Computed values

When hafnium vanadium oxide (HfVO$_4$) (space group No. 18) is calculated with LAK, the calculated E$_g$ is 0.00 eV.
We ran PBE0 on calcium zirconium hafnium oxide (Ca$_2$ZrHfO$_6$) (space group No. 99) (remark: doubtful: it includes the strain energy of another functional's geometry) and found that its total-energy difference E − E_P4/mmm is -49.90 meV/atom.
When Al$_6$As$_6$InP (space group No. 44) is calculated with PBE, the hole effective mass (harmonic mean over directions) is 0.251 m0.
We ran PBE on lead hafnium titanium oxide (Pb$_2$HfTiO$_6$) (space group No. 99) and found that its volume per atom is 13.9 Å³ per atom.
When TiAgCoAl (space group Pmmm) (on the lattice of TiRhCoAl) is calculated with PBEsol, the avg. NN distance r$_{NN}$ is 2.550 Å and the mean distance d$_{avg}$ of the 8 nearest atoms from the Ag site is 2.565 Å.
When cesium lead oxide (Cs$_2$PbO$_3$) (space group No. 63) ((001) biaxial strain, ε = +3%) is calculated with PBE, the strain-induced change in total energy is 9.106 meV/atom and the average in-plane stress (σ$_{xx}$ + σ$_{yy}$)/2 (tensile > 0) is 1.910 GPa.
When ordered In$_{0.75}$Ga$_{0.25}$ (space group No. 65) is calculated with PET-OMAD-S (machine-learned potential) (remark: doubtful: it relaxed to a cell whose proportions differ from the given one's by over 8%), the volume per atom is 23.7 Å³ per atom.
When ScInSe2Te (space group R3m) is calculated with PBE+D3(BJ), the calculated smallest valence-to-conduction band gap at the same k-point is 0.796 eV.
We ran PBE on C$_3$GeNb$_4$ (space group No. 215) and found that its volume per atom is 16.4 Å³ per atom.
We ran r2SCAN on HfTiSi2 (space group R-3m) and found that its density is 6.615 g cm⁻³, its avg. NN distance r$_{NN}$ is 2.583 Å, its cell parameter a is 3.739 Å, its c lattice constant is 17.57 Å and its mean distance d$_{avg}$ of the 6 nearest atoms from the Ti site is 2.557 Å.
When Hg$_3$S$_2$Se (space group No. 156) (lattice parameters set to Cd$_3$S$_2$Se values) is calculated with LDA, the frequency of the lowest Γ-point optical mode (negative values denote imaginary frequencies) is 15.43 cm^-1.
When neodymium iridium oxide (Nd$_2$Ir$_2$O$_7$) (space group No. 227) is calculated with PBE, the volume per atom is 12.8 Å³ per atom.
We ran LDA on Ti2AgIn (space group P4mm) and found that its formation energy is -0.08 eV atom⁻¹.
We ran r2SCAN on 1T-WS2 (space group P-3m1) and found that its density of states within about 0.2 eV of the Fermi energy is 0.376 states/eV per atom and its avg. Fermi velocity v$_F$ is 4.547 10⁵ m/s.
When ordered Si$_{0.5}$Ge$_{0.5}$ (space group No. 187) ((10$\bar{1}$0) biaxial strain, ε = -0.5%) is calculated with HSE06@PBE, the calculated E$_g$ is 0.85 eV. As measured, Si0.5Ge0.5 (alloy, amorphous) has an optical gap of 1.43 eV (film, hydrogenated a-Si,Ge:H, about 50 at.% Ge, magnetron sputtered, Tauc plot).
When InAlPAs (space group Pmm2) is calculated with PBEsol, the frequency of the lowest Γ-point optical mode (negative values denote imaginary frequencies) is 76.13 cm^-1.
We ran LDA on zinc blende CTi and found that its isotropic shear modulus μ (Hill approximation) is 31.02 GPa, its Young's modulus (Voigt–Reuss–Hill average) is 88.05 GPa, its elastic tensor component C$_{11}$ is 198.9 GPa, its elastic tensor component C$_{12}$ is 172.7 GPa and its elastic tensor component C$_{44}$ is 54.62 GPa. Experimentally, CTi (Fm-3m) has a shear modulus of 193 GPa (298 K) and a Young's modulus of 450 GPa.
We ran PBE on the Mn-Al compound MnAl (space group No. 221) (remark: doubtful: it includes the strain energy of another functional's geometry) and found that its formation energy is -0.22 eV atom⁻¹. In the lab, MnAl (phase not stated) shows a formation enthalpy of -43.4 kJ/mol, or -0.225 eV/atom.
We ran GW (G₀W₀@PBEsol) on cubic ClCsO$_4$ and found that its calculated E$_g$ is 8.63 eV.
We ran MS2 on PbGe (space group F-43m) (on the lattice of PbSn) (remark: without LO-TO splitting) and found that its maximum zone-center phonon frequency (no LO-TO splitting) is 137 cm^-1.
We ran mBJ on lutetium gallium aluminum nitride (Lu$_2$Ga$_2$AlN$_5$) (space group No. 107) and found that its electron effective mass is 0.38 m0.
When γ-CuI (space group F-43m) is calculated with r2SCAN, the electron effective mass is 0.18 m0. In experiments on it, the electron mass is 0.33 m_e.
When ordered Cd$_{0.5}$Zn$_{0.5}$Te (space group No. 156) is calculated with LDA (remark: without LO-TO splitting), the maximum zone-center phonon frequency (no LO-TO splitting) is 186 cm^-1.
When manganese iron gallium germanide (Mn$_3$Fe$_3$GaGe) (space group No. 99) ((001) biaxial strain, ε = +2.25%) is calculated with PBE, the cell parameter a is 3.707 Å, the c lattice constant is 7.132 Å, the density is 8.043 g cm⁻³, the avg. NN distance r$_{NN}$ is 2.559 Å, the shortest Mn–neighbor distance in the first coordination shell is 2.563 Å and the largest Mn–ligand distance in the first coordination shell is 2.621 Å.
When CuAu-I ordered In$_{0.5}$Ga$_{0.5}$As (space group No. 115) is calculated with PBE+D3, the volume per atom is 26.0 Å³ per atom.
We ran PBE on the Co-Cu-Al compound CoCuAl (space group No. 216) and found that its density of states within about 0.2 eV of the Fermi energy is 0.891 states/eV per atom, its avg. Fermi velocity v$_F$ is 2.898 10⁵ m/s, its directionally averaged bare plasma frequency is 4.018 eV and its (ρλ)_avg over directions is 11.06 10⁻¹⁶ Ω m².
When Br$_2$CaH$_{12}$O$_6$ (space group No. 150) (+1% [0001] uniaxial strain) is calculated with PBEsol, the volume per atom is 10.4 Å³ per atom. Experiment gives unstrained Br2CaH12O6 (P321) a volume of 11.04 Å³/atom (diffraction).
We ran r2SCAN+rVV10 on hafnium zirconium nitride (HfZr$_2$N$_3$) (space group No. 71) (remark: doubtful: it includes the strain energy of another functional's geometry) and found that its formation energy is -2.08 eV atom⁻¹.
When hafnium platinum sulfide (HfPtS$_4$) (space group No. 10) (-1.6% [001] uniaxial strain) is calculated with rev-vdW-DF2, the calculated E$_g$ is 0.63 eV.
We ran Stillinger-Weber (force field) on CdHg2Zn5Se8 (space group Pm) and found that its frequency of the lowest Γ-point optical mode (negative values denote imaginary frequencies) is 41.28 cm^-1.
When tetragonal perovskite O$_3$PbTi (uniaxial [110] strain of +1.6%, laterally clamped) is calculated with r2SCAN, the frequency of the lowest Γ-point optical mode (negative values denote imaginary frequencies) is 90.95 cm^-1.
We ran PBEsol on the Au-Ga compound AuGa$_3$ (space group No. 38) ((001) biaxial strain, ε = +3%) and found that its density of states within about 0.2 eV of the Fermi energy is 0.376 states/eV per atom and its average in-plane stress (σ$_{xx}$ + σ$_{yy}$)/2 (tensile > 0) is 1.528 GPa.